{"compound": "Au2NaKS2", "space_group": "Amm2, No. 38", "method": "DD-r2SCANH", "calculated minimum direct band gap [eV]": 3.732}
{"compound": "HfGe", "space_group": "P63/mmc, No. 194", "method": "SevenNet-0 (machine-learned potential)", "remark": "doubtful: it relaxed to a cell whose proportions differ from the given one's by over 8%", "formation enthalpy [eV per atom]": -0.58}
{"compound": "PdTiB", "space_group": "P-3m1, No. 164", "method": "MACE-MPA-0 (machine-learned potential)", "bulk modulus [GPa]": 114}
{"compound": "NiPtY2", "space_group": "P4/mmm, No. 123", "method": "GGA-PBEsol", "elastic constant C33 [GPa]": 163.2, "elastic constant C44 [GPa]": 37.34, "ħω_p (directional average) [eV]": 6.156, "free-carrier plasma energy in the ab plane [eV]": 6.199, "c-axis Drude plasma frequency [eV]": 6.069, "ρ × λ (directional average) [10⁻¹⁶ Ω m²]": 8.971}
{"compound": "PdNb2C", "space_group": "R-3m, No. 166", "method": "r2SCAN meta-GGA", "formation enthalpy [eV per atom]": -0.49}
{"compound": "WSeTe", "space_group": "C2/m, No. 12", "system": "-3% isotropic strain within the (100) plane", "method": "rVV10", "average volume per atom [A^3/atom]": 23.9}
{"compound": "Al6WMoTi4", "space_group": "C2/m, No. 12", "method": "N12", "density of states within about 0.4 eV of the Fermi energy [states/eV per atom]": 0.626, "Voigt–Reuss–Hill shear modulus [GPa]": 57.94, "Young's modulus (Voigt–Reuss–Hill average) [GPa]": 151.8, "formation energy referenced to the Cmmm phases of Ti2MoAl3 and Ti2WAl3 [meV atom⁻¹]": 0.324, "ν (Hill average)": 0.310, "longitudinal acoustic velocity (polycrystalline average) [km s⁻¹]": 6.098}
{"compound": "RuLaBa2O6", "space_group": "R-3, No. 148", "method": "optB88-vdW", "remark": "not the ground state", "maximum local spin moment [Bohr magnetons]": 1.960, "experiment": "RuLaBa2O6 (P-1): ordered moment 1.96 μB (powder, for Ru, neutron diffraction)"}
{"compound": "In2Cu2Co2TiZr", "space_group": "P-4m2, No. 115", "system": "-1.6% isotropic strain within the (110) plane", "method": "r2SCAN meta-GGA", "unit-cell parameter a [angstrom]": 4.391, "length of lattice vector c [angstrom]": 6.147, "crystallographic density Dx [g/cm³]": 8.603, "mean NN distance [angstrom]": 2.653, "distance from indium to the closest atom in its first coordination shell [angstrom]": 2.625, "distance from indium to the furthest atom in its first coordination sphere [angstrom]": 3.163}
{"compound": "Ni2ZrSc", "space_group": "Fm-3m, No. 225", "method": "r2SCAN meta-GGA", "average volume per atom [A^3/atom]": 16.0}
{"compound": "NiHfSi4", "space_group": "R-3m, No. 166", "method": "MS0", "average volume per atom [A^3/atom]": 15.3}
{"compound": "karelianite (V2O3)", "method": "PBEsol+SOC", "net spin moment [Bohr magnetons per atom]": 0.43}
{"compound": "A15 V3Sb", "space_group": "Pm-3n", "method": "AM05", "average volume per atom [A^3/atom]": 14.6, "experiment": "volume 14.71 Å³/atom (diffraction)"}
{"compound": "MnSTe", "space_group": "F-43m", "system": "on the lattice of ReSTe", "method": "DFT-LDA", "calculated band gap Eg [eV]": 0.00}
{"compound": "MnIn2S2Se2", "space_group": "P1", "system": "on the lattice of MnGa2S2Se2", "method": "r2SCAN meta-GGA", "min. optical phonon freq. at Γ (imag. as negative) [cm⁻¹]": 70.38}
{"compound": "AgPSnS4", "space_group": "Imma, No. 74", "method": "GGA-PBEsol", "remark": "without LO-TO splitting", "highest optical phonon frequency at Γ [cm⁻¹]": 364}
{"compound": "SrSi4O9", "space_group": "P-6c2, No. 188", "method": "HSE06 hybrid DFT", "calculated band gap Eg [eV]": 6.30}
{"compound": "MgCd2ZnSe4", "space_group": "R3m", "method": "GGA-PBEsol", "bulk modulus [GPa]": 53}
{"compound": "Mg2SrBa", "space_group": "P4/mmm, No. 123", "method": "AM05", "formation enthalpy [eV per atom]": -0.04}
{"compound": "LaRhP", "space_group": "I41md", "system": "-2.4% uniaxial strain along [110]", "method": "HISS+SOC", "calculated band gap Eg [eV]": 0.00, "experiment": "unstrained LaRhP (I41md): band gap 0 eV (a metal, no gap)"}
{"compound": "ScTiCu4GaAl", "space_group": "P4/mmm", "method": "HISS", "density of states within about 0.2 eV of the Fermi energy [states/eV per atom]": 0.209}
{"compound": "rhombohedral GdOF", "method": "BEEF-vdW", "net spin moment [Bohr magnetons per atom]": 2.33}
{"compound": "Ti3HfSi2C6", "space_group": "P3m1, No. 156", "system": "under biaxial strain of +1.5% in the (0001) plane, other dimensions fixed", "method": "GGA-PBEsol", "remark": "doubtful", "mean electronic dielectric constant ε∞": 16.29, "directionally averaged long-wavelength refractive index": 4.037}
{"compound": "Rh2CdMgGe", "space_group": "Cm, No. 8", "method": "r2SCAN meta-GGA", "average volume per atom [A^3/atom]": 17.2}
{"compound": "double perovskite TaLuBa2O6", "method": "HSE06 hybrid DFT", "remark": "doubtful: two programs disagree under PBEsol", "min. optical phonon freq. at Γ (imag. as negative) [cm⁻¹]": -46.11}
{"compound": "AuPtPdTi", "space_group": "I-4m2, No. 119", "method": "r2SCAN meta-GGA", "remark": "without LO-TO splitting", "highest optical phonon frequency at Γ [cm⁻¹]": 208}
{"compound": "AuV", "space_group": "P4/mmm, No. 123", "method": "r2SCAN meta-GGA", "crystallographic density Dx [g/cm³]": 13.56, "mean NN distance [angstrom]": 2.712, "unit-cell parameter a [angstrom]": 2.712, "length of lattice vector c [angstrom]": 4.126, "average Au-site bond length (12 nearest neighbors) [angstrom]": 2.782}
{"compound": "Zn4PbSe3Te2", "space_group": "R3m, No. 160", "system": "constrained to the CdZn4Se3Te2 lattice", "method": "HISS", "calculated minimum direct band gap [eV]": 1.804}
{"compound": "Ga2Fr2P2O", "space_group": "C2/m, No. 12", "method": "r2SCAN+D3(BJ)", "static εr": 11.1}
{"compound": "SiO2", "space_group": "C2221", "method": "GGA-PBEsol", "Voigt–Reuss–Hill shear modulus [GPa]": 25.52, "Young's modulus (Voigt–Reuss–Hill average) [GPa]": 52.56, "ν (Hill average)": 0.030, "longitudinal acoustic velocity (polycrystalline average) [km s⁻¹]": 4.935, "polycrystalline transverse sound velocity [km s⁻¹]": 3.436, "experiment": "SiO2 (amorphous): Poisson's ratio 0.17, transverse speed of sound 3764 m/s (293 K); SiO2 (amorphous, fused silica): Young's modulus 72 GPa (298 K); SiO2 (amorphous, vitreous): shear modulus 31 GPa (298 K); SiO2 (quartz, P3121): longitudinal speed of sound 5736 m/s"}
{"compound": "Zr2LiAu", "space_group": "P4/mmm", "method": "r2SCAN meta-GGA", "average volume per atom [A^3/atom]": 18.9}
{"compound": "NiV5", "space_group": "Cmmm, No. 65", "method": "HSE06 hybrid DFT", "remark": "without LO-TO splitting", "highest optical phonon frequency at Γ [cm⁻¹]": 311}